PBEsol run on NbW2C3 (space group P63/mmc) finished: calculated energy band gap = 0.00 eV
PBEsol run on B2 YAu (space group Pm-3m, #221) finished: electronic DOS in a window of about ±0.2 eV centered on the Fermi energy = 0.608 states/eV per atom, mean carrier speed at the Fermi energy = 6.092 10⁵ m/s, orientationally averaged unscreened plasma frequency = 5.391 eV, directionally averaged resistivity–mean free path product = 11.74 10⁻¹⁶ Ω m²
r2SCAN run on GaSe, sheet, -1.2% biaxial strain in its plane finished: ionisation energy = 6.10 eV
r2SCAN run on hexagonal-diamond Ge (space group P63/mmc) finished: cell volume per atom = 22.9 A^3/atom; vs observed: Ge (Fd-3m): volume = 22.63 Å³/atom (diffraction)
PET-OMAD-S (machine-learned potential) run on zinc blende indium arsenide, +1% uniaxial strain along [001] finished: cell volume per atom = 28.4 A^3/atom; vs observed: unstrained InAs (F-43m): volume = 27.79 Å³/atom (diffraction)
MACE-MPA-0 (machine-learned potential) run on ordered Al0.5In1.5O3 (space group Cm, #8) finished: formation enthalpy = -1.95 eV per atom
PET-MAD-S 1.6 (machine-learned potential) run on Sn2CGe (space group Pmn2_1, #31) finished: arithmetic mean of the Voigt and Reuss shear moduli = 44.92 GPa, aggregate Young's modulus Y (VRH) = 113.2 GPa
PBEsol run on ordered Mg0.75Zn0.25O (space group P4/mmm, #123), at 20 GPa finished: low-frequency dielectric constant = 9.4